{"compound": "Pb4SeTe3", "space_group": "#166", "system": "-1.5% axial strain in the [11-20] direction", "method": "PBE", "calculated electronic band gap [eV]": 0.57}
{"compound": "Sc2GaN3", "space_group": "P-3m1", "method": "PBEsol", "unit cell dimension a [Å]": 3.128, "c [Å]": 7.503, "crystal density [g/cm3]": 5.267, "average nearest-neighbor distance ⟨dNN⟩ [Å]": 2.185, "minimum first-shell distance around N [Å]": 2.157, "distance from nitrogen to the furthest atom in its first coordination sphere [Å]": 2.227}
{"compound": "SnMoS4", "system": "atomically thin sheet", "method": "PBEsol", "density of states within about 0.2 eV of the Fermi energy [states/eV per atom]": 0.393}
{"compound": "Mo2SSe2Te", "space_group": "#156", "system": "(0001) plane strained biaxially by +1.5%", "method": "LDA", "hole effective mass mh* harmonically averaged over directions [mₑ]": 0.871}
{"compound": "In2GaAlO6", "space_group": "#8", "method": "PBEsol", "remark": "doubtful", "hole effective mass mh* harmonically averaged over directions [mₑ]": 0.770}
{"compound": "cubic perovskite TlMnF3", "system": "at the lattice parameters of KMnF3", "method": "PBEsol", "max. atomic spin moment ms [Bohr magnetons]": 4.450, "experiment": "unstrained TlMnF3 (cubic perovskite, Pm-3m): ordered moment 4.9 μB (for Mn, 4.2 K, neutron diffraction)"}
{"compound": "In3GaSe4", "space_group": "I-42m", "system": "+0.75% uniaxial strain along [001]", "method": "r2SCAN", "unit cell dimension a [Å]": 8.116, "c [Å]": 6.641, "crystal density [g/cm3]": 5.544, "average nearest-neighbor distance ⟨dNN⟩ [Å]": 2.684, "minimum first-shell distance around Ga [Å]": 2.442, "distance from gallium to the furthest atom in its first coordination sphere [Å]": 2.442}
{"compound": "MgGeHf2O6", "space_group": "#146", "method": "rev-vdW-DF2", "effective mass of electrons [mₑ]": 1.83}
{"compound": "MnFeAl12", "space_group": "#38", "method": "PBE", "unit cell dimension a [Å]": 8.816, "unit-cell parameter b [Å]": 7.474, "c [Å]": 6.459}
{"compound": "Mo2SSe3", "space_group": "#164", "system": "P-3m1 ordering, 5% unlike pairs", "method": "PBE+D3(BJ)", "crystal density [g/cm3]": 6.678, "average nearest-neighbor distance ⟨dNN⟩ [Å]": 2.486, "unit cell dimension a [Å]": 3.244, "c [Å]": 25.14}
{"compound": "Ba3Ti2ZrO9", "space_group": "Cmmm", "method": "PBE", "V/N [Å^3/atom]": 13.7}
{"compound": "MnCoNi2", "space_group": "Pmmm", "system": "+1% uniaxial strain along [100]", "method": "PBEsol", "V/N [Å^3/atom]": 10.7}
{"compound": "YLaAl2O6", "space_group": "#164", "method": "SevenNet-0+D3(BJ) (machine-learned potential)", "remark": "without LO-TO splitting", "highest-frequency Γ mode without LO–TO splitting [cm⁻¹]": 871}
{"compound": "ZnB4In", "space_group": "#47", "method": "r2SCAN", "V/N [Å^3/atom]": 10.2}
{"compound": "Cd3ZnS4", "space_group": "#215", "system": "(001) plane strained biaxially by -1%", "method": "Stillinger-Weber (force field)", "V/N [Å^3/atom]": 23.3}
{"compound": "LaBiIn2O6", "space_group": "#155", "method": "PBEsol", "remark": "without LO-TO splitting", "highest-frequency Γ mode without LO–TO splitting [cm⁻¹]": 622}
{"compound": "Pb2ZrTiO6", "space_group": "#38", "method": "PBEsol", "crystal density [g/cm3]": 7.963, "average nearest-neighbor distance ⟨dNN⟩ [Å]": 2.009, "unit cell dimension a [Å]": 7.931, "unit-cell parameter b [Å]": 5.762, "c [Å]": 5.928, "mean bond length between the Pb site and its 12 nearest neighbours [Å]": 2.899}
{"compound": "KNaCr2Se4", "space_group": "#12", "system": "ferromagnetic (001) planes stacked antiferromagnetically", "method": "vdW-DF-cx", "max. atomic spin moment ms [Bohr magnetons]": 3.104, "energy relative to the FM-initialized state [meV per Cr atom]": 55.45}
{"compound": "Pb3Au2O5F2", "space_group": "#139", "method": "SevenNet-l3i5 (machine-learned potential)", "remark": "doubtful: it relaxed to a cell whose proportions differ from the given one's by over 8%", "formation energy [eV per atom]": -0.78}
{"compound": "alpha-Cs3Sb2Cl9", "space_group": "#150", "method": "GLLB-SC", "effective mass of electrons [mₑ]": 1.16}
{"compound": "GeSi2N4", "space_group": "#6", "system": "uniaxial [010] strain of +2%, laterally clamped", "method": "PET-OMAD-S (machine-learned potential)", "energy relative to the unstrained structure [meV atom⁻¹]": 6.066, "σ_uniaxial (tensile > 0) [GPa]": 8.658}
{"compound": "SiGe", "space_group": "#187", "method": "HSE06", "calculated direct band gap [eV]": 1.014}
{"compound": "Sr2Bi2Se5", "space_group": "#164", "method": "rev-vdW-DF2", "formation energy [eV per atom]": -1.14}
{"compound": "delafossite CuTaN2", "space_group": "#166", "system": "(0001) plane strained biaxially by +2.4%", "method": "PBEsol", "V/N [Å^3/atom]": 12.7, "experiment": "unstrained CuTaN2 (R-3m): volume 12.38 Å³/atom (293 K, diffraction)"}